Calculated properties

When vanadium disilicide (VSi2) in I4/mmm, tetragonal is calculated with DFT-PBE (remark: doubtful: differences from other cells or methods may come from unequal k-meshes, smearings or other settings; without LO-TO splitting), the top zone-centre optical mode is 389 cm-1. We ran TASK on GeSc2Se2Te2 in I-4m2, tetragonal and found that its hole effective mass mh* harmonically averaged over directions is 0.188 m_e. We ran PET-OMat-S (machine-learned potential) on Pb2MgMoO6 (lead magnesium molybdenum oxide) in I4/m, tetragonal ((001) biaxial strain, ε = -3%) and found that its strain energy per atom is 13.31 meV per atom and its mean biaxial stress (tension positive) is -5.646 GPa. We ran PET-OMAD-S (machine-learned potential) on an ultrathin sheet of PbZrBr6 (lead zirconium bromide) (biaxial strain ε∥ = +1.5%) and found that its strain energy per atom is 1.240 meV per atom and its average in-plane stress (tensile positive) is 0.219 N/m. We ran DFT (LDA) on PbHgSe2 (lead mercury selenide) in R3m, rhombohedral and found that its volume is 28.6 Å^3/atom. When Ba2HfVO6 (barium hafnium vanadium oxide) in P4/mmm, tetragonal is calculated with DFT (LDA) (remark: doubtful: it includes the strain energy of another functional's geometry), the E_form is -3.35 eV atom⁻¹. When YInAl2N4 (yttrium indium aluminum nitride) in C2/m, monoclinic is calculated with DFT (r2SCAN), the volume is 10.9 Å^3/atom. When an ultrathin sheet of tungsten diselenide (WSe2) is calculated with GFN1-xTB (tight binding), the hole effective mass mh* harmonically averaged over directions is 0.810 m_e. We ran DFT-PBE on Ti2NbN3 in P-3m1 (-1.5% biaxial strain in the (0001) plane) and found that its N(E) within ~0.2 eV of EF is 0.447 states/eV per atom and its mean biaxial stress (tension positive) is -7.134 GPa. When LaLuSi2O7 in C2, monoclinic (shear strain of +4.5% between the [100] and [010] directions) is calculated with DFT (r2SCAN), the mean NN distance is 1.743 Å, the shortest bond length from O to its first coordination sphere is 1.618 Å and the longest O–neighbour distance in the first coordination sphere is 1.667 Å. We ran DFT (r2SCAN) on CrMnV2O8 (chromium manganese vanadium oxide) in C2/m, monoclinic and found that its net spin moment is 0.58 Bohr magnetons per atom. When Fe0.3333Co0.3333Ni0.3333 (alloy, Fm-3m) is measured, the saturation moment per atom is 1.7 μB (5 K, SQUID magnetometry). We ran DFT-PBEsol on FeCoNi intermetallic in Imm2, orthorhombic and found that its net spin moment is 1.59 Bohr magnetons per atom. We ran GFN1-xTB (tight binding) on Si3GeSn2 in Imm2, orthorhombic and found that its volume is 25.5 Å^3/atom. In the lab, Si (Fd-3m) shows a volume of 20.02 Å³/atom (300 K, diffraction). We ran PW91 on c-silicon and found that its volume is 20.4 Å^3/atom. We ran SevenNet-l3i5 (machine-learned potential) on FeCoNi2 intermetallic in R-3m, rhombohedral and found that its Hill shear modulus is 90.74 GPa, its Hill-averaged Young's modulus is 218.8 GPa, its single-crystal elastic constant C11 is 273.1 GPa, its single-crystal elastic constant C12 is 50.31 GPa, its single-crystal elastic constant C13 is 26.13 GPa and its single-crystal elastic constant C33 is 368.2 GPa. We ran DFT-PBE on Au2AgSn intermetallic in Amm2, orthorhombic and found that its N(E) within ~0.2 eV of EF is 0.286 states/eV per atom. When PtSeTe in P3m1, trigonal ((10-10) biaxial strain, ε = -3.6%) is calculated with rev-vdW-DF2, the volume is 21.6 Å^3/atom. We ran PET-OMAD-S (machine-learned potential) on ordered Ta0.5Nb0.5N in P3m1, trigonal and found that its lowest optical phonon frequency at Γ (imaginary shown as negative) is 42.49 cm-1. We ran WC on a sheet of GeBiSbTe4 (+1% biaxial strain in its plane) and found that its conduction-band effective mass is 0.09 m_e. When Ti2SiO6 in C2, monoclinic (uniaxially strained by -3% along [001], zero transverse strain) is calculated with DFT-PBEsol (remark: doubtful), the conduction-band effective mass is 1.81 m_e. Experimentally, GeTe (R3m) has an optical gap of 0.5 eV. When rhombohedral germanium telluride is calculated with optB88-vdW, the calculated band gap Eg is 0.74 eV. We ran MACE-MPA-0 (machine-learned potential) on Pb2GeSe3 in P-3m1, trigonal ((10-10) biaxial strain, ε = +1%) and found that its volume is 27.8 Å^3/atom. In the lab, Si3N4 (P63/m) at ambient pressure shows a highest zone-centre phonon of 1047 cm⁻¹ (Raman). When β-silicon nitride in P63/m, hexagonal (P = 6 GPa) is calculated with DFT-PBEsol (remark: without LO-TO splitting), the top zone-centre optical mode is 1069 cm-1. When ordered Hf0.8Zr0.2N in R-3m, rhombohedral is calculated with MACE-MPA-0 (machine-learned potential), the volume is 11.8 Å^3/atom.